- α-Ga2O3 in R-3c, (0001) surface, 13.5 Å film: rSCAN (remark: doubtful: it includes the strain energy of another functional's geometry) surface energy σ 1.3 J/m²
- tetragonal ordered BaHf₀.₅Zr₀.₅O₃ in P4/mmm, No. 123: HSE06@PBE theoretical largest energy gap near the Fermi level 5.125 eV, theoretical HOMO-LUMO energy gap ΔEHL 5.125 eV
- CsCl-type MgAg, (110) face, 7.0 Å film: GGA-PBE work function φ 4.0 eV
- monoclinic InAlO₃ in C2/m, No. 12: GGA-PBE (remark: doubtful: it includes the strain energy of another functional's geometry) E_form -2.2 eV per atom
- monoclinic WAs₂ in C2/m, No. 12: MACE-MPA-0 (machine-learned potential) E_form -0.1 eV per atom
- ScGe2SbS5 in P3m1, sheet, 2 layers: rVV10 (remark: doubtful) work function φ 6.7 eV
- CuPt-ordered In₀.₅Al₀.₅P, (112̄0) face, 4.0 Å film: PBE+D3(BJ) theoretical energy gap 2.1 eV [lab value: In0.5Al0.5P (zincblende random alloy, F-43m): smallest direct gap = 2.6 eV (film, low-temperature optical absorption)]
- cubic VCoSi in F4̄3m, No. 216: SevenNet-l3i5 (machine-learned potential) incompressibility 222 GPa
- CdZnSSe in P3m1, (11-20) surface, 6.2 Å film: revPBE (remark: doubtful: it includes the strain energy of another functional's geometry) surface energy σ 0.2 J/m²
- orthorhombic ordered PtGe₀.₅Si₀.₅ in Pmc2₁, No. 26, In dopant on a Ge site (In_Ge), 1 in 8: GGA-PBEsol DOS near EF (about ±0.4 eV) 0.241 states/eV per atom
- hexagonal TiMoTe₄ in P6̄m2, No. 187, In dopant on a Mo site (In_Mo), 1 in 4: PET-OMat-S (machine-learned potential) (remark: doubtful: it includes the strain energy of another functional's geometry) substitution energy 2.1 eV
- SiTe₂, neutral antisite Si on the Te sublattice (Si_Te) in a sheet, 36-atom cell: GGA-PBE thickness excluding van der Waals radii 3.587 angstrom, mean outward NN displacement Δr around the defect -0.127 angstrom, maximum change in position of a host atom 0.383 angstrom
- MgPb, (100) surface slab, about 11 Å thick (on the ordered crystal's own axes): GGA-PBEsol a-axis lattice constant 3.430 angstrom, lattice constant b 5.386 angstrom, mean nearest-neighbor separation 3.131 angstrom, thickness excluding van der Waals radii 8.184 angstrom
- monoclinic ordered SnSe₀.₇₅S₁.₂₅ in Cm, No. 8, 2D sheet, 2 layers: PBE+D3(BJ) mean nearest-neighbor separation 2.622 angstrom, thickness excluding van der Waals radii 9.204 angstrom, mean layer spacing 5.936 angstrom
- tetragonal VNbO₄ in I4₁md, No. 109, neutral missing Nb atom (Va_Nb), 36-atom cell: r²SCAN mean outward NN displacement Δr around the defect 0.166 angstrom, maximum change in position of a host atom 0.306 angstrom
- alpha-NaAlO2 in R-3m: GGA-PBEsol V/N 9 Å^3/atom